First-principles data

Q: What does HSE06 give for MnCl₂ (#12) (sheared by +2.25% between the [100] and [010] axes)?
A: The computed Eg is 4.9 eV.

Measurements on unstrained ZrO2 (P21/c) find a band gap of 5.5 eV.
Q: What does GW (G₀W₀@PBE) give for anatase-type ZrO₂ (under biaxial strain of +1% in the (001) plane)?
A: The computed Eg is 5.5 eV.